rutile FeF2 (space group P42/mnm); r2SCAN+rVV10; calculated electronic band gap 1.27 eV
WMoO6, sheet; WC (remark: doubtful); ionization potential (IP) 8.75 eV
K2SnGeCl6 (space group Pm), (100) plane strained biaxially by -1.5%; PET-OMAD-S (machine-learned potential); mean atomic volume 28.8 Å3/atom
ZnCd3O4 (space group Pm-3m); DFT-r2SCAN (remark: doubtful: it includes the strain energy of another functional's geometry); E_f -1.25 eV per atom
LiCa2In (space group Fm-3m); DFT-r2SCAN; bulk modulus B_0 30 GPa
Sb2S3 (antimony trisulfide), two-dimensional (2D) nanosheet, under an in-plane biaxial strain of +1.5%; PBE0@PBE; calculated E_g^dir 2.601 eV
Co3Pd (space group R-3m), (0001) plane strained biaxially by -2%; EAM (force field); ΔE vs. the undeformed cell 10.43 meV/atom; ⟨σ_∥⟩ (tension positive) -7.153 GPa
ZrTiSi4 (space group Pmmn), +3% biaxial strain in the (010) plane, other dimensions held; DFT (LDA); density of states N(E) averaged over approximately E_F ± 0.4 eV 0.292 states/eV per atom; ΔE vs. the undeformed cell 24.62 meV/atom; ⟨σ_∥⟩ (tension positive) 8.335 GPa
PbGeP2 (space group P3m1), (0001) plane strained biaxially by -3.6%; r2SCAN+D3(BJ); lattice parameter along the a axis 3.664 angstrom; lattice constant c 8.775 angstrom; density 5.564 g cm⁻³; mean nearest-neighbour distance 2.378 angstrom; shortest center-to-vertex distance in the P coordination polyhedron 2.281 angstrom; largest P–ligand distance in the first coordination shell 2.351 angstrom
TaWS3Te (space group P3m1); rev-vdW-DF2; E_f -0.83 eV per atom
CuGe2Pb3O6 (space group P4mm); LDA+U; magnetization M 0.02 μ_B/atom
Zr2SnPtSe8, two-dimensional (2D) nanosheet, uniaxial ε = +0.8% along the shortest lattice translation; GFN1-xTB (tight binding); ΔE vs. the undeformed cell 0.282 meV/atom; uniaxial stress as force per unit width (positive for tension) 0.310 N/m
Y2CdSe4 (space group P3m1), P3m1 ordered phase, 75% dissimilar pairs; MACE-MPA-0+D3(BJ) (machine-learned potential); E_f -1.19 eV per atom
wurtzite lithium fluoride, (11-20) plane strained biaxially by +2%; DFT-PBEsol; strain along the (11-20) plane normal -1.935 %
Fe2Co2Pd (space group R3m); MACE-MPA-0 (machine-learned potential); mean atomic volume 12.6 Å3/atom
TeI2 (tellurium diiodide) (space group P4_2/mnm); rev-vdW-DF2; electron effective mass m* 0.42 m_e
Ce2SnPbO6 (space group R3), +3% biaxial strain in the (0001) plane; DFT-PBEsol; strain along the (0001) plane normal -1.024 %
SC16 GaAs (space group Pa-3); DFT-PBE; mean atomic volume 22.1 Å3/atom; vs expt.: GaAs (F-43m): volume = 22.59 Å³/atom (diffraction)
ZrO2 (zirconia) (space group P4_2/nmc), uniaxial strain ε = +0.8% along [100]; HSE06@PBE; calculated electronic band gap 6.06 eV; vs expt.: unstrained ZrO2 (tetragonal, P42/nmc): band gap = 5.8 eV
InAlNSb (space group P3m1), uniaxial strain ε = -1% along [0001]; DFT (LDA) (remark: without LO-TO splitting); maximum zone-center phonon frequency (no LO-TO splitting) 674 cm⁻¹
In2ScAlN4 (space group I-42m); vdW-DF-cx; electron effective mass m* 0.23 m_e
La2O3 (space group P-3m1), on the lattice of Y2O3; DFT-PBE; total (electronic + ionic) dielectric constant 16.4; vs expt.: La2O3 (phase not stated): static permittivity = 30 (gate dielectric material)
Mn5Ga3Al2 (space group C2/m), FM ordering; DFT-PBE; lattice parameter along the a axis 8.201 angstrom; cell length b 3.834 angstrom; lattice constant c 8.483 angstrom; density 6.703 g cm⁻³; mean nearest-neighbour distance 2.627 angstrom; ∠(a, c) of the conventional cell 92.59 deg
Al4C3 (aluminum carbide) (space group R-3m), using the Ga4C3 cell parameters; DFT-PBEsol; calculated E_g^dir 1.879 eV